According to HSE, a neutral missing As atom (next to 3 Al and 1 Ga) in orthorhombic GaAl2As3 (Cmc21, orthorhombic) (72-atom host supercell) has a computed widest gap near the Fermi level of 1.023 eV and a computed gap between filled and empty levels of 0.000 eV. At the revPBE0 level, B-Ta2O5 shows a computed widest gap near the Fermi level of 5.531 eV and a computed gap between filled and empty levels of 5.531 eV. When Ta2O5 (Amm2) is measured, the band gap is 4.0 eV (powder, diffuse reflectance). At the r²SCAN level, tetragonal BaZrO3 (I4/mcm, tetragonal) (remark: doubtful) shows a computed widest gap near the Fermi level of 3.732 eV and a computed gap between filled and empty levels of 3.732 eV. In the lab, BaZrO3 (perovskite, Pm-3m) shows a band gap of 5.0 eV (powder, optical spectroscopy). At the HSE level, a N atom occupying an O lattice site (next to 1 Cd and 3 Zn) in trigonal Mg2CdZnO4 (P3m1, trigonal) (on 1 of 16 sublattice sites) shows a computed widest gap near the Fermi level of 2.170 eV and a computed gap between filled and empty levels of 0.000 eV. According to DD-RSH-CAM, a Sr atom occupying a Ca lattice site in scheelite CaWO4 (25% Sr-doped) has a computed widest gap near the Fermi level of 7.115 eV and a computed gap between filled and empty levels of 7.115 eV. According to r²SCANh, hexagonal WO3 (P6/mmm, hexagonal) has a computed widest gap near the Fermi level of 1.628 eV and a computed gap between filled and empty levels of 1.628 eV. In experiments on WO3 (hexagonal, P6/mmm), the optical gap is 3.17 eV (nanostructure, hydrothermal nanosheet film grown with 20% ethanol, UV-Vis Tauc plot). At the HSE level, As substituting for S (site 2 of 2) in ZnIn2S2Se2 (P1) (1 in 10) shows a computed widest gap near the Fermi level of 1.381 eV, a computed gap between filled and empty levels of 1.381 eV, a net spin moment of the cell of 1 μB and a largest spin moment on one atom of 0.432 μB. At the HSE level, beta-CuCNS (R3m, rhombohedral) shows a computed widest gap near the Fermi level of 3.526 eV and a computed gap between filled and empty levels of 3.526 eV. Experiment gives CuCNS (R3m) an optical gap of 3.6 eV (β, p-type, absorption edge at 345 nm, diffuse reflectance). At the GW (G0W0 from r²SCAN) level, monoclinic Rb3KCu2P2 (Pm, monoclinic) shows a computed widest gap near the Fermi level of 1.765 eV and a computed gap between filled and empty levels of 1.765 eV. According to HSE, a neutral missing As atom (site 4 of 7) in monoclinic In3Al4As7 (Cm, monoclinic) (42-atom host supercell) (remark: doubtful: a missing or small moment may come from starting with too little spin, or none) has a computed widest gap near the Fermi level of 0.269 eV and a computed gap between filled and empty levels of 0.000 eV. At the HSE level, a Mg atom occupying a Mo lattice site in epsilon-MoO3 (on 1 of 8 sublattice sites) shows a computed widest gap near the Fermi level of 3.455 eV, a computed gap between filled and empty levels of 3.455 eV, a net spin moment of the cell of 2 μB and a largest spin moment on one atom of 0.715 μB. Experiment gives undoped MoO3 (orthorhombic layered, Pnma) a band gap of 3.0 eV. According to r²SCAN+D3(BJ)-ATM, a neutral Zn vacancy (site 2 of 5) in MgZn5S5Te (P3m1) (48-atom cell) (remark: doubtful) has a computed widest gap near the Fermi level of 1.822 eV. At the DFT-LDA level, a neutral native Mg interstitial in monoclinic MgCd5Te6 (P2, monoclinic) (24-atom host supercell) shows a computed widest gap near the Fermi level of 0.708 eV and a computed gap between filled and empty levels of 0.000 eV. According to DD-PBE0, a Si atom occupying a S lattice site in hawleyite (CdS) (on 1 of 16 sublattice sites) has a computed widest gap near the Fermi level of 0.557 eV, a computed gap between filled and empty levels of 0.000 eV, a net spin moment of the cell of 2 μB and a largest spin moment on one atom of 0.376 μB. In the lab, undoped CdS (sphalerite, F-43m) shows a band gap of 2.4 eV. According to LDA+U, a S atom occupying an O lattice site (site 1 of 3) in monoclinic USeO5 (P21/m, monoclinic) (on 1 of 20 sublattice sites) has a computed widest gap near the Fermi level of 2.240 eV and a computed gap between filled and empty levels of 2.240 eV. At the M08-HX level, a S atom occupying an O lattice site (site 1 of 2) in rhombohedral BaRh4O8 (R-3m, rhombohedral) (on 1 of 16 sublattice sites) shows a computed widest gap near the Fermi level of 2.725 eV and a computed gap between filled and empty levels of 2.456 eV.